{"formula": "Zr2RuZn3", "sg": "R-3m", "xc": "DFT-r2SCAN", "atomic volume [Å3/atom]": 16.3}
{"formula": "monoclinic Ga2TiO5", "sg": "P2_1, no. 4", "xc": "DFT-r2SCAN", "energy separation between the two highest valence bands [eV]": 0.06}
{"formula": "tetragonal Y2RuAg2", "sg": "I4/mmm, no. 139", "xc": "DFT-r2SCAN", "N(EF) [per eV per atom]": 0.40}
{"formula": "orthorhombic FeCoB", "sg": "Pnma, no. 62", "xc": "DFT-r2SCAN", "mean Bader charge on iron atoms [e]": 0.65, "mean Bader charge on cobalt atoms [e]": -0.09, "mean Bader charge on boron atoms [e]": -0.56}
{"formula": "ZrIrCu2", "sg": "I4/mmm", "xc": "DFT-r2SCAN", "atomic volume [Å3/atom]": 14.6}
{"formula": "KHgPuSe3", "sg": "Cmcm", "xc": "r²SCAN+rVV10", "Bader volume averaged over K sites [Å^3]": 21.9, "Bader volume averaged over Hg sites [Å^3]": 24.1, "Bader volume averaged over Pu sites [Å^3]": 21.3, "Bader volume averaged over Se sites [Å^3]": 35.2}
{"formula": "monoclinic Nb2Mn4Al3C3", "sg": "C2/c, no. 15", "xc": "DFT-r2SCAN", "Nb 4d partial density of states at the Fermi level per eV per Nb atom": 0.59, "Mn 3d partial density of states at the Fermi level per eV per Mn atom": 0.69, "Al 3p partial density of states at the Fermi level per eV per Al atom": 0.11, "C 2p partial density of states at the Fermi level per eV per C atom": 0.11}
{"formula": "monoclinic K2CeAg2Se4", "sg": "C2/m, no. 12", "xc": "r²SCAN+rVV10", "electron effective mass [m0]": 27.00}
{"formula": "tetragonal Zr4RuBi2", "sg": "I4/mcm, no. 140", "xc": "DFT-r2SCAN", "density of states at the Fermi level with spin-orbit coupling [per eV per atom]": 0.76}
{"formula": "cubic Na6CdF8", "sg": "Fm-3m, no. 225", "xc": "DFT-HSE06", "computed Eg [eV]": 6.84}
{"formula": "tetragonal Sr2Au3GaSn4", "sg": "P-4m2, no. 115", "case": "Sn-119 Mossbauer data", "xc": "DFT-r2SCAN", "mean IS (vs. CaSnO3 or SnO2) [mm/s]": 2.02}
{"formula": "defect wurtzite C2HN3", "xc": "DFT-r2SCAN", "incompressibility [GPa]": 276, "experimental value": "bulk modulus 258 GPa (powder, synchrotron X-ray diffraction on decompression)"}